| Formula | Symmetry | Case | Theory | Remark | Result | experiment |
|---|---|---|---|---|---|---|
| La$_{2}$Cu$_{2}$Mg | No. 127 | - | DFT-PBE | - | density of states within about 0.2 eV of the Fermi level 0.977 states/eV per atom | - |
| TaTiSiGe | No. 25 | - | DFT-PBEsol | - | density 8.861 g/cm³; mean distance to the nearest neighbour 2.595 Å; lattice constant a 3.574 Å; lattice constant b 3.762 Å; lattice constant c 4.593 Å; mean distance from the Ta site to its 12 nearest neighbours 2.824 Å | - |
| Ni3Sb | Pmmn | - | DFT-PBEsol | - | density of states within about 0.2 eV of the Fermi level 0.783 states/eV per atom | - |
| Sr3ZnIrO6 | R-3c | - | DFT-PBEsol | - | formation energy -2.13 eV/atom | - |
| TaSbO$_{5}$ | No. 107 | - | DFT-PBE | - | formation energy -1.74 eV/atom | - |
| zinc-blende CdTe | F-43m | -2.4% biaxial strain in the (001) plane | DFT-PBE | without LO-TO splitting | highest zone-center phonon 138 cm-1 | unstrained CdTe (F-43m): highest zone-centre phonon 141 cm⁻¹ (Raman scattering) |
| L12 YIn$_{3}$ | - | - | DFT-PBEsol | - | formation energy -0.49 eV/atom | - |
| Na$_{4}$FeO$_{3}$ | No. 9 | - | DFT-PBEsol | - | magnetic moment 0.50 μB/atom | - |
| Ba$_{2}$OCl$_{2}$ | No. 65 | - | DFT-PBEsol | - | volume 27.2 Å³/atom | - |
| tetraindium triselenide (In$_{4}$Se$_{3}$) | No. 58 | (001) plane strained biaxially by +3.6%, remaining dimensions unchanged | HSE03 | - | computed smallest direct gap 0.404 eV | unstrained In4Se3 (Pnnm): band gap 0.62 eV (optical measurement) |
| CrGeTe3 | - | sheet, on the lattice of CrSiTe3 | RPBE | - | largest spin moment on one atom 2.810 μB | - |
| PdSn$_{4}$ | No. 68 | - | DFT-PBE | - | formation energy -0.23 eV/atom | formation enthalpy -135 kJ/mol |
| ordered Cd$_{0.75}$Zn$_{0.25}$S | No. 8 | - | HSE06@PBE | - | computed band gap 2.14 eV | - |
| Hf2Ti3TaN6 | Cm | - | DFT-PBEsol | - | mean distance from the Ta site to its 6 nearest neighbours 2.189 Å | - |
| Zr2Ag | I4/mmm | at 6 GPa | WC | - | density of states within about 0.2 eV of the Fermi level 0.706 states/eV per atom; mean Fermi velocity 4.058 10⁵ m/s | - |
| MgO | P42/mnm | - | DFT (LDA) | doubtful: it includes the strain energy of another functional's geometry | energy relative to the wurtzite structure 30.27 meV/atom | - |
| boron nitride (BN) | No. 216 | (001) plane strained biaxially by -2.4% | GW (G0W0@PBE) | - | computed smallest direct gap 11.00 eV | BN (hexagonal (h-BN), P63/mmc): smallest direct gap 6.4 eV (film, 300 K, photocurrent spectroscopy) |
| Cd2Cl3Br | P3m1 | - | DFT (LDA) | - | computed smallest direct gap 2.572 eV | - |
| PtAgCuAl | No. 47 | - | DFT-PBEsol | - | volume 14.2 Å³/atom | - |
| rock-salt potassium chloride | - | - | HSE06@PBE | - | computed band gap 6.33 eV | band gap 8.5 eV (rock-salt, approximate) |
| Ga$_{4}$Al$_{3}$As$_{7}$ | No. 160 | R3m configuration, 43% heteroatomic pairs | GFN1-xTB (tight binding) | - | energy relative to the R3m order with 14% unlike pairs -14.29 meV/atom | - |
| ordered Si$_{0.5}$Ge$_{0.125}$Sn$_{0.375}$ | No. 3 | - | rVV10 | - | density of states within about 0.2 eV of the Fermi level 0.039 states/eV per atom | - |
| In3GaTeSe3 | P3m1 | +2.4% biaxial strain in the (0001) plane, other dimensions held | PBE+D3(BJ) | - | mean distance to the nearest neighbour 2.679 Å; shortest distance from Te to its first shell of neighbours 2.705 Å; longest distance from Te to its first shell of neighbours 2.705 Å | - |
| HfZr$_{2}$NbO$_{8}$ | No. 115 | - | DFT-PBEsol | - | volume 10.8 Å³/atom | - |
| ordered Ge$_{1.5}$Si$_{1.5}$N$_{4}$ | No. 6 | - | DFT-PBEsol | - | volume 11.6 Å³/atom | - |
| HfW$_{4}$C$_{5}$ | No. 166 | - | PET-OMat-S (machine-learned potential) | - | formation energy -0.03 eV/atom | - |
| GaBNAs | No. 187 | - | PBE+D3(BJ) | - | volume 16.8 Å³/atom | - |
| ordered SnSe$_{0.25}$Te$_{0.75}$ | No. 123 | - | DFT-PBEsol | - | volume 29.8 Å³/atom | - |
| Cd$_{3}$Sb$_{2}$ | No. 224 | - | PET-OMat-S (machine-learned potential) | - | bulk modulus 40 GPa | - |
| Mg3ZnSi2O8 | R-3m | +1.6% biaxial strain in the (0001) plane | DFT-PBE | - | strain normal to the (0001) plane -0.931 % | - |
| MgAu$_{2}$Al | No. 194 | ε_[0001] = -1%, uniaxial | EAM (force field) | - | volume 19.2 Å³/atom | - |
| Sb2Te3 | - | sheet, -1.6% uniaxial strain along a shortest lattice vector | DFT (LDA) | - | ionization potential 5.06 eV | - |